Simulation summary

* B2PN, atomically thin sheet: HSE03 ionization potential 5.34 eV
* AgAlOSe [No. 25]: LDA electronic density of states near the Fermi level (within about 0.2 eV) 0.127 states/eV per atom
* BaSnZr2O6 [No. 25]: LDA theoretical electronic band gap 2.82 eV
* Pb2ScTaS6 [No. 51]: PET-OMAD-S (machine-learned potential) average volume per atom 22.1 A^3/atom
* Sc2AlN3 [P-3m1], +1.2% uniaxial strain along [0001]: GGA-PBE average electron effective mass 0.32 m₀
* TiO2 [No. 137], constrained to the HfO2 lattice: WC mh* (harmonic average over directions) 1.201 m₀ [experiment: unstrained TiO2 (anatase, I41/amd): hole mass = 0.8 m_e (298 K)]
* Hf2ZrNiSi4 [No. 6]: GGA-PBE crystal density 7.725 g/cm3, average nearest-neighbor distance ⟨dNN⟩ 2.485 angstrom, cell parameter a 5.118 angstrom, b lattice parameter 3.750 angstrom, lattice parameter c 7.035 angstrom, lattice angle β of the conventional cell 99.73 °
* CuFeSn2O6 [R3]: rigid-ion Morse (force field) average volume per atom 10.8 A^3/atom
* TiNbRu2 [No. 123], -2.25% uniaxial deformation along [110]: GGA-PBEsol cell parameter a 3.032 angstrom, lattice parameter c 6.374 angstrom, crystal density 9.722 g/cm3, average nearest-neighbor distance ⟨dNN⟩ 2.618 angstrom, shortest center-to-vertex distance in the Nb coordination polyhedron 2.705 angstrom, longest Nb–neighbour distance in the first coordination sphere 3.187 angstrom
* ordered CdSe0.2Te0.8 [No. 160], +1.6% biaxial (0001) strain at constant perpendicular cell length: bond-order (force field) energy difference ΔE with respect to the unstrained lattice 4.717 meV/atom, mean biaxial stress (tension positive) 1.392 GPa
* Cu2InGaO4 [No. 58], +2% biaxial (100) strain at constant perpendicular cell length: PET-OMat-S+D3(BJ) (machine-learned potential) energy difference ΔE with respect to the unstrained lattice 11.40 meV/atom, mean biaxial stress (tension positive) 6.888 GPa
* Rb6GaAlO6 [No. 8], -1.2% (001) biaxial strain: GGA-PBE cell parameter a 7.307 angstrom, b lattice parameter 11.54 angstrom, lattice parameter c 7.020 angstrom, crystal density 4.073 g/cm3, average nearest-neighbor distance ⟨dNN⟩ 2.245 angstrom, shortest center-to-vertex distance in the O coordination polyhedron 1.781 angstrom
* VTaCSi [No. 160]: MACE-MPA-0 (machine-learned potential) average volume per atom 13.0 A^3/atom
* S [P3121], at 1.5 GPa: r²SCAN+rVV10+SOC average volume per atom 22.3 A^3/atom [experiment: S (Fddd) at ambient pressure: volume = 25.76 Å³/atom (298 K, diffraction)]
* Li8GeO6 [No. 185], +3% uniaxial deformation along [1-100]: LDA average electron effective mass 0.63 m₀
* HfZr4V2N7 [Cm]: GGA-PBEsol E_f -1.69 eV atom⁻¹